Calculated properties

We ran optPBE-vdW on tetragonal AgCo4CuTi6 (space group I4/mmm) and found that its magnetization M is 0.3 μB/atom.
When Ti2CoRuPt2Al2 (space group C222) is calculated with HISS, the magnetization M is 0.3 μB/atom.
When L10 MnPd (space group P4/mmm) (+1% biaxial strain in the (001) plane) is calculated with r²SCAN, the magnetization M is 0.0 μB/atom.
When cubic Cs2CoF6 (cesium hexafluorocobaltate(IV)) (space group Fm-3m) is calculated with WC, the magnetization M is 0.1 μB/atom.
When rhombohedral FeO3Sc (space group R-3c) is calculated with PBEsol, the magnetization M is 0.2 μB/atom.
When tetragonal AuNi2Pt3 (space group P4/mmm) (at 5 gigapascals) is calculated with r²SCAN, the magnetization M is 0.5 μB/atom.
We ran HSE12 on rhombohedral Mn4S2Te3Zn (space group R3m) (in the unit cell of ZnCd4S2Te3) and found that its magnetization M is 2.0 μB/atom.
When cubic CaCr4MnSe8 (space group F-43m) (+1% axial strain along [111] at fixed cross-section) is calculated with r²SCAN+rVV10, the magnetization M is 1.2 μB/atom.
We ran LDA on tetragonal Fe2PdPt (space group P4/mmm) (+2.4% (001) biaxial strain, out-of-plane dimension fixed) and found that its magnetization M is 1.6 μB/atom.
When rhombohedral F6FeV (space group R-3) ((0001)-plane biaxial strain: +2%) is calculated with rev-vdW-DF2+U, the magnetization M is 0.4 μB/atom.
When trigonal AlC2Ti (space group P3m1) (in the unit cell of WAlC2) is calculated with PBEsol+SOC, the magnetization M is 0.0 μB/atom.
We ran optB86b-vdW on orthorhombic As2Mn (space group Pnnm) and found that its magnetization M is 0.3 μB/atom.
When monoclinic CaFeOS (space group P21) ((100)-plane biaxial strain: +2.4%) is calculated with r²SCAN, the magnetization M is 0.0 μB/atom.
When CaRhCoP2 (space group I-4m2) (+1.5% shear strain between [110] and [001]) is calculated with r²SCAN+rVV10, the magnetization M is 0.2 μB/atom.
When AcCuF6 (space group C2/m) (at 5 GPa) is calculated with SCAN+rVV10, the magnetization M is 0.0 μB/atom.
When monoclinic BiEu2Na3S6 (space group C2/m) is calculated with HSE12s, the magnetization M is 1.0 μB/atom.
When RbFeF6 (space group R-3m) (on the lattice of RbRuF6) is calculated with SCAN, the magnetization M is 0.4 μB/atom.
When tetragonal Al4CuNiRh6 (space group I4/mmm) is calculated with PBEsol, the magnetization M is 0.1 μB/atom.
When tetragonal Ba2CrO4 (space group I4/mmm) (in the unit cell of Ba2MoO4) is calculated with PBEsol+SOC, the magnetization M is 0.3 μB/atom.
We ran LDA on trigonal CeCoIrO6 (space group P312) and found that its magnetization M is 0.2 μB/atom.
When cubic CuRuVZn (space group F-43m) is calculated with PBEsol, the magnetization M is 0.1 μB/atom.
We ran HSE06 on tetragonal Ba3Cr2S6 (space group I4/mmm) and found that its magnetization M is 0.5 μB/atom.
We ran PBEsol on tetragonal Al3Cu4Mo (space group P4/mmm) (in the unit cell of MoRu4Al3) and found that its magnetization M is 0.1 μB/atom.
When Co2Al2PbSi (space group Imma) is calculated with r²SCAN, the magnetization M is 0.2 μB/atom.
We ran r²SCAN on orthorhombic Ca3Ni2O5 (space group Immm) and found that its magnetization M is 0.0 μB/atom.
We ran r²SCAN+rVV10 on trigonal Se3TeVW (space group P3m1) (in the unit cell of WMoSe3Te) and found that its magnetization M is 0.2 μB/atom.
We ran OFR2 on orthorhombic CuNiRhTi (space group Pmmm) (in the unit cell of HfRhNiCu) and found that its magnetization M is 0.0 μB/atom.
When trigonal CoCu2Ni3 (space group P3m1) is calculated with TASK, the magnetization M is 0.6 μB/atom.
When Heusler Co2GeTi (+2% (110) biaxial strain, out-of-plane dimension fixed) is calculated with vdW-DF-cx, the magnetization M is 0.4 μB/atom. Experiment gives unstrained Co2GeTi (L2_1 Heusler, Fm-3m) a saturation moment per atom of 0.485 μB (5 K, SQUID magnetometry).
When orthorhombic AsCo5 (space group Cmmm) is calculated with WC, the magnetization M is 1.0 μB/atom.
We ran v2-sregTM on tetragonal Al3Fe4 (space group I4/mmm) (+1.5% [001] uniaxial strain) and found that its magnetization M is 1.2 μB/atom.
When MnNiPdO6 (space group P312) is calculated with HSE06, the magnetization M is 0.3 μB/atom.